## CsTl2F3 (#144)
DFT (r2SCAN) results
volume: 25.9 Å³/atom

## Nb2Se3S (P3m1)
DFT-LDA results
volume: 20.2 Å³/atom

## MnMo2O4 (#166)
r2SCAN+U results
volume: 12.5 Å³/atom

## Sr3PbI4F4 (#99)
HSE06+D3 results
volume: 25.2 Å³/atom

## AgHgO2 (#14)
DFT (r2SCAN) results
volume: 15.2 Å³/atom

## MoPO4 (#63)
r2SCAN+U results
volume: 11.8 Å³/atom

## OsSBr7 (#1)
r2SCAN+rVV10 results
volume: 30.4 Å³/atom

## Ag2TeO6 (#12)
DFT (r2SCAN) results
volume: 12.1 Å³/atom

## NiCoFe4O8 (C2/m)
r2SCAN+U results
volume: 10.5 Å³/atom

## LaFeTeO6 (P312)
r2SCAN+U results
volume: 13.6 Å³/atom

## Be2ZrN2 (#194)
DFT (r2SCAN) results
volume: 8.6 Å³/atom

## GdOs2 (#194)
DFT (r2SCAN) results
volume: 18.1 Å³/atom
measured: volume 18.05 Å³/atom (diffraction)

## Si(BO3)Cl (#2)
DFT (r2SCAN) results
volume: 17.4 Å³/atom

## LaCuSe2 (#14)
r2SCAN+rVV10 results
volume: 22.9 Å³/atom
measured: volume 23.06 Å³/atom (diffraction)

## CaU2N4 (#123)
DFT (r2SCAN) results
volume: 15.1 Å³/atom

## Ba2CoTaSe6 (#164)
r2SCAN+rVV10 results
volume: 25.1 Å³/atom